- PbSiF$_{6}$ (P4$_{2}$/mcm, No. 132): HSE06 theoretical minimum direct band gap 7.16 eV, bandgap calculated with spin–orbit coupling (SOC) 6.54 eV
- RbY₂BiAl₂Ti₂O₁₂ (Cm, No. 8): r2SCAN theoretical minimum direct band gap 2.99 eV
- MgS$_{2}$ (Pa$\bar{3}$, No. 205): HSE06 theoretical minimum direct band gap 3.82 eV, density ρ 2.59 g/cm^3, ΔE vs. competing phases 8 meV/atom
- GeS (Cmcm, No. 63): HSE06 theoretical minimum direct band gap 0.87 eV; vs lab value: GeS (Pnma): smallest direct gap 1.6 eV (single crystal, room-temperature absorption)